Task: estimate the SevenNet-0 (machine-learned potential) result for antifluorite Li2Se (+1% biaxial strain parallel to (001)).
Answer: volume 18.8 A^3/atom
Experimentally, unstrained Li2Se (Fm-3m) has a volume of 18.05 Å³/atom (diffraction).

Q: What does LAK give for TiSiO4 (space group F-43m, #216) (remark: without LO-TO splitting)?
A: The top zone-centre optical mode is 1099 cm^-1.

Task: estimate the PBEsol result for SnSiO4 (space group I41md, #109).
Answer: electron effective mass m* 0.28 m₀

Task: estimate the PET-OMat-S (machine-learned potential) result for IrRhCu2 (space group P3m1, #156).
Answer: single-crystal elastic constant C44 67.80 GPa, Poisson's ratio (Hill) 0.304, longitudinal wave speed c_L in a polycrystal 4.947 km/s, shear sound speed (polycrystalline) 2.625 km/s and θ_D^el 368.4 K

Task: estimate the PBEsol result for hexagonal diamond Si (space group P63/mmc, #194).
Answer: volume 20.0 A^3/atom
In the lab, Si (Fd-3m) shows a volume of 20.02 Å³/atom (300 K, diffraction).

Task: estimate the PBEsol result for Pt2Al3 (space group P-3m1, #164) (remark: without LO-TO splitting).
Answer: top zone-centre optical mode 359 cm^-1

Q: What does mBJ give for alpha-quartz SiO2 (space group P3121, #152) (+2% (0001) biaxial strain, out-of-plane dimension fixed)?
A: The electron effective mass m* is 0.57 m₀.
Experimentally, SiO2 (amorphous) has an electron mass of 0.5 m_e (film, tunnelling effective mass, thermally grown thin oxide, Fowler-Nordheim tunnelling).

Q: What does SevenNet-0 (machine-learned potential) give for PtCoNiAl3 (space group P4mm)?
A: The formation energy is -0.76 eV/atom.

Task: estimate the PET-OMAD-S (machine-learned potential) result for TiMo (space group P21/m, #11).
Answer: volume 15.5 A^3/atom

Q: What does HSE06 give for rutile SnO2 (space group P42/mnm) (started as Pnnm)?
A: The calculated lowest direct bandgap is 2.358 eV and the ΔE relative to the rutile structure is 0.000 meV per atom.
Experiment gives SnO2 (P42/mnm) a band gap of 3.5 eV (n-type electrode).

Task: estimate the PET-OMAD-S (machine-learned potential) result for wurtzite BN.
Answer: volume 5.9 A^3/atom
In the lab, BN (F-43m) shows a volume of 5.91 Å³/atom (diffraction).

Q: What does rSCAN give for Hf2Ge (space group I4/mcm, #140)?
A: The calculated E_gap is 0.00 eV.
Experiment gives it a band gap of 0 eV (metallic, no gap).

Q: What does PBEsol give for BeHgS2 (space group R3m, #160) (ε_[0001] = +3.6%, uniaxial)?
A: The mean transverse strain ε_trans is -1.265 %.

Task: estimate the PBE+D3(BJ)+SOC result for cubic CsGeBr3 (space group Pm-3m).
Answer: calculated E_gap 0.22 eV

Task: estimate the PBEsol result for NbSiC2 (space group P3m1, #156).
Answer: bulk modulus B 205 GPa

Task: estimate the PBE result for C (space group Fd-3m, #227) (-2% biaxial strain parallel to (001)).
Answer: m_h* (harmonic average over directions) 0.334 m₀, strain energy 17.02 meV per atom and average of the two in-plane principal stresses (tension taken as positive) -24.70 GPa
As measured, unstrained C (diamond, Fd-3m) has a hole mass of 0.75 m_e (Hall effective mass).

Task: estimate the r2SCAN result for HgZnS2 (space group P3m1, #156).
Answer: m_h* (harmonic average over directions) 0.310 m₀

Task: estimate the PBEsol result for HfTiN2 (space group R3m, #160).
Answer: formation energy -1.52 eV/atom

Q: What does PBEsol give for Al (space group Fm-3m)?
A: The density of states within about 0.2 eV of the Fermi energy is 0.384 states/eV per atom, the ⟨v_F⟩ is 14.91 10⁵ m/s, the G_VRH is 35.39 GPa, the isotropic Young's modulus in the Voigt–Reuss–Hill (VRH) scheme is 92.94 GPa, the single-crystal elastic constant C11 is 122.6 GPa and the single-crystal elastic constant C12 is 63.04 GPa.
In the lab, it shows a shear modulus of 26.1 GPa, a Young's modulus of 69 GPa (bulk), a C11 of 108 GPa (fcc, single crystal, 298 K) and a C12 of 62 GPa (fcc).

Q: What does PBE give for CdS (space group P63/mmc)?
A: The energy relative to zinc blende is 181.1 meV per atom.

Task: estimate the PBE+D3(BJ) result for rhombohedral Al4C3 (+1% biaxial strain parallel to (0001)).
Answer: volume 11.5 A^3/atom
In the lab, unstrained Al4C3 (R-3m) shows a volume of 11.42 Å³/atom (diffraction).

Q: What does PET-OMAD-S (machine-learned potential) give for GaAl2PN2 (space group P3m1)?
A: The volume is 13.6 A^3/atom.

Task: estimate the PBEsol result for Al3PSb2 (space group I-4m2) (remark: without LO-TO splitting).
Answer: top zone-centre optical mode 380 cm^-1

Q: What does PBEsol give for V (space group Im-3m)?
A: The mass per unit volume is 6.525 g/cm³, the avg. NN distance r_NN is 2.563 angstrom, the lattice parameter a is 2.960 angstrom and the mean distance between the vanadium site and the 8 closest atoms is 2.563 angstrom.
As measured, it has a density of 6.11 g/cm³ (bcc) and a = 3.024 Å (298 K, X-ray diffraction).